Computed values

We ran r2SCAN+U on monoclinic Mn2O4H (space group C2/m, no. 12) and found that its volume is 10.3 Å³/atom. When LiMoF4 (space group P-1) is calculated with r2SCAN, the volume is 11.1 Å³/atom. When HgPtF6 (space group R-3) is calculated with r2SCAN, the volume is 14.1 Å³/atom. We ran PBE on cubic BeCuP (space group F-43m, no. 216) and found that its volume is 12.8 Å³/atom. We ran r2SCAN+rVV10 on rhombohedral Bi3SbTe3 (space group R3m, no. 160) and found that its volume is 34.0 Å³/atom. We ran r2SCAN+rVV10 on Ba3Cd2O3Se2 (space group R3m) and found that its volume is 24.2 Å³/atom. When monoclinic CoBr2·2H2O (space group C2/m, no. 12) is calculated with r2SCAN+U+rVV10, the volume is 13.5 Å³/atom. When MgZrF6 (space group Fm-3m) is calculated with r2SCAN, the volume is 15.9 Å³/atom. We ran r2SCAN on Cs4Sn2S5 (space group Cm) and found that its volume is 39.5 Å³/atom. We ran r2SCAN+D4 on triclinic NO2 (space group P-1, no. 2) and found that its volume is 13.2 Å³/atom. As measured, NO2 (P21/c) has a volume of 13.54 Å³/atom (228 K, diffraction). When hexagonal Cu2PtSr3As3 (space group P-62m, no. 189) is calculated with r2SCAN+rVV10, the volume is 22.5 Å³/atom. When As2O3 (space group Pc) is calculated with r2SCAN+D4, the volume is 14.3 Å³/atom. In the lab, As2O3 (P21/c) shows a volume of 15.30 Å³/atom (diffraction). We ran PBE on cubic Co3MnC (space group Pm-3m, no. 221) and found that its volume is 10.5 Å³/atom. We ran r2SCAN on PrPt2Al5 (space group Immm) and found that its volume is 18.4 Å³/atom. We ran HSE06 on TiNbF8 (space group Cmmm) and found that its volume is 14.2 Å³/atom. When rhombohedral Mo6ThAs2S6 (space group R-3, no. 148) is calculated with r2SCAN, the volume is 18.8 Å³/atom. When K2MnO4 (space group Fd-3m) is calculated with r2SCAN+U, the volume is 16.1 Å³/atom. Measurements on K2MnO4 (Pnma) find a volume of 16.65 Å³/atom (diffraction). We ran PBE on rhombohedral Zn4Ni3Sc12 (space group R3, no. 146) and found that its volume is 20.0 Å³/atom. We ran r2SCAN on tetragonal AlNa3P2 (space group I-42d, no. 122) and found that its volume is 20.9 Å³/atom. Experiment gives AlNa3P2 (Ibam) a volume of 22.63 Å³/atom (diffraction). When triclinic WCuO4 is calculated with r2SCAN+rVV10, the volume is 10.9 Å³/atom. Measurements on it find a volume of 11.10 Å³/atom (diffraction). When tetragonal Os4CeB4 (space group P42/nmc, no. 137) is calculated with r2SCAN, the volume is 12.0 Å³/atom. We ran r2SCAN on tetragonal Ru4CeB4 (space group P42/n, no. 86) and found that its volume is 12.4 Å³/atom. When B2 TiRh (space group Pm-3m) is calculated with r2SCAN, the volume is 14.8 Å³/atom. When TiRh (P4/mmm) is measured, the volume is 14.60 Å³/atom (diffraction). When orthorhombic MoO2 (space group Imm2, no. 44) is calculated with PBEsol, the volume is 14.2 Å³/atom. In experiments on MoO2 (P21/c), the volume is 10.83 Å³/atom (diffraction).